Simulation summary

rhombohedral MgS (space group R3m) by GW (G0W0@r²SCAN) → computed smallest direct gap 5.454 eV
cubic CaLa2Se4 (space group Fd-3m) by MN15 → computed smallest direct gap 4.264 eV
PdPbF6 (space group R-3), -2% biaxial strain in the (0001) plane by DFT-HSE06 (remark: doubtful: it relaxed to a cell whose proportions differ from the given one's by over 8%) → computed smallest direct gap 3.729 eV, energy relative to the unstrained cell 0.295 meV/atom, mean in-plane stress, positive in tension -0.123 GPa
tetragonal MgZn2O3 (space group I4/mmm), at 4.5 GPa by GW (G0W0@r²SCAN) → computed smallest direct gap 4.886 eV [experimental value: MgZn2O3 (alloy, P63mc): band gap = 3.99 eV (film, optical transmission)]
tetragonal Si3Ge2Sn (space group I-4m2) by DFT-HSE06 → computed smallest direct gap 0.787 eV
hexagonal Ca3SeC3 (space group P-6m2), under biaxial strain of +1% in the (0001) plane by DFT-HSE06 → computed smallest direct gap 2.753 eV, energy relative to the unstrained cell 1.870 meV/atom, mean in-plane stress, positive in tension 1.632 GPa
tetragonal Cu2ScAlS4 (space group I-42m) by DFT-HSE06 → computed smallest direct gap 2.813 eV, hole mass (harmonic mean over directions) 1.175 m_e
Cs2AuAs (space group Cmcm), at 2 GPa by DFT-HSE06 → computed smallest direct gap 1.474 eV
zinc-blende BeS (space group F-43m), -1.5% biaxial strain in the (110) plane by DSH → computed smallest direct gap 7.254 eV
two-layer pseudowollastonite (CaSiO3) (space group C2/c), +1% biaxial strain in the (001) plane by GW (G0W0@r²SCAN) → computed smallest direct gap 7.449 eV
monoclinic Li2PbGeS3Se (space group Cm), +2% biaxial strain in (010), no Poisson relaxation by HISS → computed smallest direct gap 3.327 eV
Li2Cd2PSb (space group R3m) by revPBE0 → computed smallest direct gap 1.060 eV
Lu2S3 (space group Pnma), on the lattice of Sb2S3 by DSH → computed smallest direct gap 3.174 eV
tetragonal CsRbLi2S2 (space group P4mm) by DFT-HSE06 → computed smallest direct gap 3.732 eV
trigonal MgZn5O6 (space group P-3m1), at 12 GPa by DFT-PBEsol → computed smallest direct gap 1.568 eV
monoclinic GaNbO4 (space group C2/m) by DFT-HSE06 → computed smallest direct gap 5.426 eV
rhombohedral ScNaS2 (space group R-3m), at the lattice parameters of ScInS2 by DFT-HSE06 → computed smallest direct gap 3.069 eV
pyrite-type GeN2 (space group Pa-3), at 5 GPa by DFT-HSE06 → computed smallest direct gap 4.616 eV
LiNbO3-type MgTiO3 (space group R3c) by DFT-HSE06 → computed smallest direct gap 5.319 eV [experimental value: MgTiO3 (geikielite, R-3): band gap = 3.7 eV]
monoclinic Ga4B2N4AsP (space group Cm) by HSEsol → computed smallest direct gap 1.927 eV
orthorhombic CaZn3S4 (space group Amm2) by DFT-r2SCAN → computed smallest direct gap 2.448 eV
Bi4SeTe5 (space group R-3m), +1.6% uniaxial strain along [1-100] by DFT-HSE06 → computed smallest direct gap 0.628 eV
rhombohedral CaSc2SnO6 (space group R3) by DD-r²SCANH → computed smallest direct gap 6.557 eV
KLi2SbS4 (space group I-42m), +1.5% shear strain between [110] and [001] by HISS → computed smallest direct gap 3.780 eV